According to optB86b-vdW, the (110) surface plane of NbTaC2 [P4/mmm] (d_slab = 8.9 Å) (remark: doubtful: it includes the strain energy of another functional's geometry) has a surface energy of 1.91 J/m2.
At the LDA level, Ga6AsSb5 [P3m1] shows a unit-cell edge length a of 4.238 Å and a unit cell dimension c of 20.71 Å.
When Al0.5In0.5P (alloy, F-43m) is measured, the smallest direct gap is 2.61 eV (film, 6e+17 carriers per cm³, p-type cladding layer in laser structure, photoreflectance). According to PBE0@PBE, CuPt-ordered AlInP2 [R3m] has a calculated minimum direct energy gap of 3.040 eV.
As measured, As2Se3 (amorphous) has an optical gap of 1.8 eV (bulk glass). According to HSE06@PBE, As2Se3 [C2/m] has a calculated electronic band gap of 0.92 eV.
At the SevenNet-0 (machine-learned potential) level, hafnon (hafnium silicate) shows a bulk modulus K of 212 GPa.
According to PET-MAD-S 1.6 (machine-learned potential), In2Cu3Pd3 [Pmm2] has a bulk modulus K of 124 GPa.
According to PET-OMat-S (machine-learned potential), a mercury-for-aluminum substitution (Hg(Al)) (next to 3 Al and 3 Mg) in Al2Mg2Ba [Cm] (site fraction 1/12) has a substitutional energy of -0.39 eV.
At the HSE06@PBE level, a carbon-for-nitrogen substitution (C(N)) (next to 3 Hf) in Hf3Ge3N8 [R3] (6.25% C-doped) (remark: doubtful) shows a calculated widest band gap in the vicinity of the Fermi level of 1.513 eV, a net spin magnetic moment per cell of 1 μ_B and a maximum spin magnetic moment on a single atom of 0.161 μ_B.
At the PBE level, Al4Ni3 [P-1] shows a N(E) within ~0.4 eV of E_F of 0.503 states/eV per atom.
According to r2SCAN+D3(BJ), a selenium-for-antimony substitution (Se(Sb)) in In3As2Sb [I-4m2] (site fraction 1/5) (remark: doubtful: it includes the strain energy of another functional's geometry) has a substitutional energy of -0.68 eV.
According to PBEsol, an atomically thin sheet of ZrHf2SeS5 has a CBM depth below vacuum of 5.21 eV.
According to PBEsol, a neutral phosphorus monovacancy (V(P)) (next to 2 In and 4 Y) in InY3P4 [Pm-3m] (32-atom cell, μ_i = μ_i(pure element)) has a defect formation enthalpy ΔH_f of 1.62 eV.
When bulk CdSe (P63mc) is measured, the band gap is 1.8 eV (0 K). According to PBEsol, the (10-10) surface of wurtzite CdSe [P63mc] (14.9 Å film) has a calculated electronic band gap of 1.00 eV.
According to PBE, the (111) surface plane of Ag2Ru [Fm-3m] (d_slab = 10.8 Å) has a net spin moment of 0.67 μB/atom.
At the PBE+D3(BJ) level, MoSeTe [Pmn2_1] shows a ΔE_f of -0.40 eV atom⁻¹.
At the AM05 level, a (11-20) thin film of ZrHf (approximately 10 Å thick, with Li on the outermost Hf sites) shows a vacuum work function of 2.59 eV.
At the r2SCAN level, the (110) surface of Ti2GaAl [Pmmm] (9.3 Å film) shows a surface energy of 1.80 J/m2.
According to RPBE, GeFe2O4 [Fd-3m] (remark: doubtful: it includes the strain energy of another functional's geometry) has a ΔE_f of -1.07 eV atom⁻¹.
As measured, LiBr (Fm-3m) has a volume of 20.81 Å³/atom (diffraction). According to PET-OMat-S+D3(BJ) (machine-learned potential), rock-salt lithium bromide [Fm-3m] has a mean atomic volume of 19.4 Å³/atom.
According to PBE+D3(BJ), a neutral sulfur monovacancy (V(S)) (site 2 of 3) in WNbS3Se [P3m1] (24-atom cell, μ_i = μ_i(pure element)) has a defect formation enthalpy ΔH_f of 3.79 eV.
At the PBE level, InBNP [R3m] shows a unit-cell edge length a of 3.395 Å, a unit cell dimension c of 17.02 Å, a mass per unit volume of 5.004 g/cm^3, an average nearest-neighbor distance of 1.823 Å and a shortest interatomic contact of 1.526 Å.
At the PBE level, the (001) surface plane of NiCoSi2 [P2_1] (d_slab = 13.4 Å) shows a surface energy of 1.21 J/m2.
According to r2SCAN, the (001) surface plane of Ti4ZrN5 [Immm] (d_slab = 22.8 Å) has an average nearest-neighbor distance of 2.094 Å, a slab thickness between the outermost nuclei of 21.34 Å and a shortest interatomic contact of 1.986 Å.
According to r2SCAN+SOC, MgSr2B2S6 [C2/m] (remark: doubtful: it includes the strain energy of another functional's geometry) has a ΔE_f of -1.42 eV atom⁻¹.